RbSb in P2₁2₁2₁, orthorhombic was studied in HSE06 hybrid DFT, where its lattice parameter a equals 7.249 Å, its unit-cell edge length b equals 7.476 Å, its c-axis lattice parameter equals 12.94 Å, its calculated density equals 3.926 g cm⁻³, its average distance from each atom to its closest neighbor equals 3.272 Å and its min. internuclear distance equals 2.854 Å. In experiments on it, a = 7.197, b = 7.315, c = 12.815 Å (diffraction, on the paper's own axes) and the density is 4.08 g/cm³ (X-ray).
A Mn substitutional on Cd (Mn_Cd) in MgCdHgTe₃ in P4̄m2, tetragonal (1-in-4 replacement) was studied in r2SCAN meta-GGA, where its lattice parameter a equals 4.619 Å, its c-axis lattice parameter equals 19.41 Å, its mean distance between the dopant and its 4 nearest neighbours equals 2.745 Å and its volume change per atom equals -0.929 %.
A Pb substitutional on Tl (Pb_Tl) (site 1 of 2) in RbTl₂InBr₄ in P2/m, monoclinic (1-in-8 replacement) was studied in r2SCAN meta-GGA, where its lattice parameter a equals 8.273 Å, its unit-cell edge length b equals 4.707 Å, its c-axis lattice parameter equals 8.238 Å, its mean distance between the dopant and its 6 nearest neighbours equals 3.128 Å and its volume change per atom equals -0.430 %.
Within HSE06 hybrid DFT, Ga₇Te₁₀ in R32, rhombohedral is found to have a lattice parameter a of 14.63 Å and a c-axis lattice parameter of 18.04 Å. When Ga7Te10 (R32) is measured, a = 14.323, c = 17.855 Å (diffraction).
A vanadium substitutional on Ta (site 1 of 2) in CuTaO₃ in C2/m, monoclinic (25% V substitution) was studied in HSE06 hybrid DFT, where its lattice parameter a equals 9.465 Å, its unit-cell edge length b equals 8.403 Å, its c-axis lattice parameter equals 6.846 Å, its mean distance between the dopant and its 6 nearest neighbours equals 1.924 Å and its volume change per atom equals -3.679 %.
Within GGA-PBEsol, chalcopyrite copper indium disulfide in I4̄2d, tetragonal is found to have a lattice parameter a of 5.487 Å and a c-axis lattice parameter of 11.03 Å. As measured, it has a = 5.528, c = 11.08 Å (chalcopyrite, 298 K).
Within HSE06 hybrid DFT, a Cu substitutional on Li (Cu_Li) in trigonal lithium metaniobate (25% Cu substitution) is found to have a lattice parameter a of 5.167 Å, a c-axis lattice parameter of 13.90 Å, a mean distance between the dopant and its 6 nearest neighbours of 2.379 Å and a volume change per atom of 1.743 %.
Within HSE06 hybrid DFT, Cs₂Ca₂PAs in P4mm, tetragonal is found to have a lattice parameter a of 5.141 Å and a c-axis lattice parameter of 8.215 Å.
CaMg₃O₄ in Cmmm, orthorhombic was studied in r2SCAN meta-GGA, where its lattice parameter a equals 6.194 Å, its unit-cell edge length b equals 8.747 Å and its c-axis lattice parameter equals 3.089 Å.
Fe3Ge in Pm-3m was studied in GGA-PBEsol, where its lattice parameter a equals 3.584 Å. When Fe3Ge (Pm-3m) is measured, a = 3.66 Å (cubic L1_2 (ε1)).
Within HSE06 hybrid DFT, Nb substituting for Ti in Hf2ZrTiO8 in P-42m (1 in 4) is found to have a lattice parameter a of 5.064 Å, a c-axis lattice parameter of 5.049 Å, a mean distance between the dopant and its 4 nearest neighbours of 1.967 Å and a volume change per atom of 0.551 %.
An In substitutional on Si (In_Si) in MgZnSiO₄ in C2/m, monoclinic (1-in-4 replacement) was studied in r2SCAN meta-GGA, where its lattice parameter a equals 10.29 Å, its unit-cell edge length b equals 5.969 Å, its c-axis lattice parameter equals 5.004 Å, its mean distance between the dopant and its 4 nearest neighbours equals 2.068 Å and its volume change per atom equals 3.809 %.
Pb substituting for Sc in Sc4C3 in I-43d (1 in 16) was studied in r2SCAN meta-GGA, where its lattice parameter a equals 7.252 Å, its mean distance between the dopant and its 3 nearest neighbours equals 2.341 Å and its volume change per atom equals 1.976 %.
P substituting for N (site 1 of 4) in Y3Sc5N8 in C2/m (1 in 16) was studied in r2SCAN meta-GGA, where its lattice parameter a equals 21.76 Å, its unit-cell edge length b equals 3.339 Å, its c-axis lattice parameter equals 5.792 Å, its mean distance between the dopant and its 6 nearest neighbours equals 2.491 Å and its volume change per atom equals 3.835 %.
Within r2SCAN meta-GGA, Ga2AlN3 in Cc is found to have a lattice parameter a of 9.471 Å, a unit-cell edge length b of 5.469 Å and a c-axis lattice parameter of 6.014 Å.
Within r2SCAN meta-GGA, SrMg₂N₂ in P4mm, tetragonal is found to have a lattice parameter a of 3.770 Å and a c-axis lattice parameter of 5.721 Å.